When SrAlSi (space group P-6m2) is calculated with r2SCAN+D4 (remark: doubtful: it includes the strain energy of another functional's geometry), the ΔEf is -0.5 eV per atom. We ran PBE on ordered Sc0.6In0.4N (space group #12) and found that its ΔEf is -1.0 eV per atom. We ran PBEsol on Sn3ZnO4 (space group #221) and found that its ΔEf is -0.9 eV per atom. When ordered AuZn0.25Cd0.75 (space group #166) is calculated with PBE (remark: doubtful: it includes the strain energy of another functional's geometry), the ΔEf is -0.1 eV per atom. We ran PBEsol on NaLiMnTa3O8 (space group #160) and found that its ΔEf is -2.3 eV per atom. When InGaS2 (space group Pmn21) is calculated with r2SCAN, the ΔEf is -0.7 eV per atom. When W2MoSi6 (space group #21) is calculated with PBEsol (remark: doubtful: it includes the strain energy of another functional's geometry), the ΔEf is -0.4 eV per atom. We ran PET-MAD-S 1.6 (machine-learned potential) on BaN2 (space group #15) and found that its ΔEf is -0.7 eV per atom. When it is measured, the formation enthalpy is -172 kJ/mol. When FeNiSi2 (space group P21) is calculated with PET-OMat-S (machine-learned potential), the ΔEf is -0.5 eV per atom. We ran PBEsol on ordered Sr0.5Ca0.5Mg2 (space group #186) and found that its ΔEf is -0.1 eV per atom. We ran vdW-DF-C09 on Ge4SnSiN8 (space group R3m) and found that its ΔEf is -0.3 eV per atom. When La2Zn6SnGe2 (space group Amm2) is calculated with PET-OMat-S (machine-learned potential), the ΔEf is -0.4 eV per atom. When Zr3CN2 (space group #164) is calculated with RPBE (remark: doubtful: it includes the strain energy of another functional's geometry), the ΔEf is -1.4 eV per atom. We ran SevenNet-0 (machine-learned potential) on Al6P3As2Sb (space group C2) and found that its ΔEf is -0.5 eV per atom. We ran PBE on Li2CuMoWO8 (space group #1) and found that its ΔEf is -1.9 eV per atom. We ran PBE on CaBe2CS (space group #156) and found that its ΔEf is -0.5 eV per atom. When a 2D form of V2MoO8 is calculated with PBE, the ΔEf is -2.1 eV per atom. We ran SevenNet-0 (machine-learned potential) on Cs2ScInF6 (space group #225) and found that its ΔEf is -3.1 eV per atom. We ran LDA on W2MoS3Se3 (space group Cm) and found that its ΔEf is -0.9 eV per atom. When ordered Na0.5Li0.5NbO3 (space group #146) is calculated with PW91, the ΔEf is -2.7 eV per atom. When ordered Sn0.5Ge0.5O2 (space group #88) is calculated with PBEsol+D3 (remark: doubtful: it includes the strain energy of another functional's geometry), the ΔEf is -1.6 eV per atom. We ran PET-OMAD-S+D3(BJ) (machine-learned potential) on Mo3S4Se2 (space group #8) and found that its ΔEf is -1.0 eV per atom. We ran PET-OMat-S (machine-learned potential) on ScGaN2 (space group P3m1) and found that its ΔEf is -1.0 eV per atom. We ran SevenNet-0+D3(BJ) (machine-learned potential) on a sheet of Sb2S3 (space group Pnma) (1 layer) and found that its ΔEf is -0.3 eV per atom. We ran MACE-MPA-0 (machine-learned potential) on a 2D form of ordered Sn0.75Ge0.25O (space group #4) (1 layer) (remark: doubtful: it includes the strain energy of another functional's geometry) and found that its ΔEf is -1.3 eV per atom. When PdNi7Ge4Si4 (space group Pm) is calculated with AM05 (remark: doubtful: it includes the strain energy of another functional's geometry), the ΔEf is -0.5 eV per atom. We ran PBEsol on Bi2ScFeO6 (space group #146) and found that its ΔEf is -1.8 eV per atom. When MgCuPI (space group #25) is calculated with PET-MAD-S 1.6 (machine-learned potential), the ΔEf is -0.4 eV per atom. When BaZnOSe (space group #6) is calculated with MACE-MPA-0 (machine-learned potential), the ΔEf is -1.7 eV per atom. When Al3GaTe2Se2 (space group P3m1) is calculated with PET-OMat-S+D3(BJ) (machine-learned potential), the ΔEf is -0.4 eV per atom. When LaRhGe3 (space group #107) is calculated with MACE-MPA-0 (machine-learned potential), the ΔEf is -0.8 eV per atom. When BaSi2 (space group #191) is calculated with PBEsol, the ΔEf is -0.4 eV per atom. Experiment gives BaSi2 (Pnma) a formation enthalpy of -140 kJ/mol (powder, Knudsen effusion vapour pressures).